{"compound": "Ga5AlN6", "space_group": "Cm", "method": "PBE", "volume [Å³/atom]": 12}
{"compound": "MoWO5", "space_group": "Amm2", "system": "in the unit cell of TiWO5", "method": "PBEsol", "theoretical band gap [eV]": 0.0}
{"compound": "ordered Cd0.5Zn0.5Se", "space_group": "P3m1", "method": "PBE", "theoretical smallest direct gap [eV]": 0.751, "experiment": "Cd0.5Zn0.5Se (alloy, F-43m): band gap 2.1 eV (experimental value quoted from Adachi's 2009 compilation)"}
{"compound": "HfWN2", "space_group": "P-6", "method": "PBEsol", "elastic constant C33 [GPa]": 659.0, "elastic constant C44 [GPa]": 182.6, "Poisson's ratio (Hill average)": 0.255, "longitudinal speed of sound in a polycrystal [km/s]": 6.154, "transverse speed of sound in a polycrystal [km/s]": 3.531, "elastic Debye temperature [K]": 520.5}
{"compound": "beta-Bi2Pd", "system": "(001) plane strained biaxially by -1.2%", "method": "PBE+D3(BJ)", "density of states within about 0.2 eV of the Fermi level [states/eV per atom]": 0.398, "mean Fermi velocity [10⁵ m/s]": 9.131, "energy relative to the unstrained cell [meV/atom]": 2.199, "mean in-plane stress, positive in tension [GPa]": -1.133}
{"compound": "D022 TiAl3", "method": "PBEsol", "lowest optical phonon at the zone centre (negative if imaginary) [cm⁻¹]": 202.9}
{"compound": "MoP", "space_group": "P-6m2", "system": "-1% biaxial strain in the (10-10) plane", "method": "PBEsol", "theoretical band gap [eV]": 0.0, "experiment": "unstrained MoP (P-6m2): band gap 0 eV (a metal, no gap)"}
{"compound": "CdHgS2", "space_group": "P-4m2", "method": "AM05", "volume [Å³/atom]": 25}
{"compound": "ZnGeS2", "space_group": "P4mm", "system": "on the lattice of ZnSnS2", "method": "LDA", "theoretical band gap [eV]": 0.0}
{"compound": "La3Mg", "space_group": "Pm-3m", "method": "optB88-vdW", "volume [Å³/atom]": 35}
{"compound": "In5GaSb3As3", "space_group": "Cm", "method": "PBEsol", "energy of formation [eV/atom]": -0.1}
{"compound": "Ba3SnS5", "space_group": "I4/mcm", "method": "PBEsol", "lattice constant a [Å]": 8.358, "lattice constant c [Å]": 14.37, "density [g/cm³]": 4.572, "mean distance to the nearest neighbour [Å]": 2.723, "shortest distance from Sn to its first shell of neighbours [Å]": 2.363, "longest distance from Sn to its first shell of neighbours [Å]": 2.363}